Simulation summary

r2SCAN+rVV10 predicts that tetragonal MnSbO (P4/nmm) has a volume of 19 Å³ per atom.

r2SCAN predicts that LiCa3RuO6 (R-3c) has a volume of 12 Å³ per atom.

r2SCAN gives tetragonal PrB2C2 (P4/mbm) a volume of 11 Å³ per atom. In experiments on it, the volume is 11.07 Å³/atom (diffraction).

r2SCAN predicts that monoclinic Ca2Ag3AsO6 (C2/m) has a volume of 14 Å³ per atom.

r2SCAN+U gives Mn(BF4)2 (Pnma) a volume of 11 Å³ per atom. In the lab, it shows a volume of 11.58 Å³/atom (diffraction).

r2SCAN predicts that cubic Ca6ZrS8 (Fm-3m) has a volume of 24 Å³ per atom.

r2SCAN+rVV10 predicts that orthorhombic CsMg(NH)(NH2) (Pnma) has a volume of 13 Å³ per atom.

r2SCAN gives La3MgAlS7 (P63) a volume of 23 Å³ per atom.